At the MACE-MPA-0 (machine-learned potential) level, ScNbP2 (Pmc21) shows a volume per atom of 15.8 Å^3/atom. At the PBEsol level, cubic SrTiO3 (-1% uniaxial deformation along [001]) shows a volume per atom of 11.8 Å^3/atom. Experiment gives unstrained SrTiO3 (Pm-3m) a volume of 11.91 Å³/atom (diffraction). At the MACE-MPA-0 (machine-learned potential) level, orthorhombic Fe2CoPd3Ni2 (Pmmm) shows a volume per atom of 13.1 Å^3/atom. At the WC level, bcc Fe (Im-3m) (+3% biaxial strain parallel to (001)) shows a volume per atom of 11.2 Å^3/atom. Experimentally, unstrained Fe (Im-3m) has a volume of 11.64 Å³/atom (10 K, diffraction). At the PET-OMAD-S (machine-learned potential) level, triclinic ordered Ga0.75Al0.25Sb (P1) (Cm site ordering, fraction of unlike pairs = 42%) shows a volume per atom of 28.7 Å^3/atom. According to PBE, orthorhombic Ho5Co2Ni15Ge8 (Amm2) has a volume per atom of 14.7 Å^3/atom. According to PBEsol, zinc-blende AlP (at 1.5 GPa) has a volume per atom of 20.1 Å^3/atom. At the PET-OMAD-S (machine-learned potential) level, MgCdZn8Se10 (P3m1) shows a volume per atom of 23.3 Å^3/atom. At the PBEsol level, trigonal FeMoPAs (P3m1) shows a volume per atom of 13.7 Å^3/atom. At the SevenNet-0 (machine-learned potential) level, tetragonal Ta2Be (I4/mcm) shows a volume per atom of 15.1 Å^3/atom. According to PBE, hexagonal CrP (P6_3/mmc) (NiAs-type before relaxation) has a volume per atom of 12.3 Å^3/atom. In the lab, CrP (Pnma) shows a volume of 12.47 Å³/atom (diffraction). At the LAK level, trigonal ordered ZnS0.5Se0.5 (P3m1) shows a volume per atom of 22.0 Å^3/atom.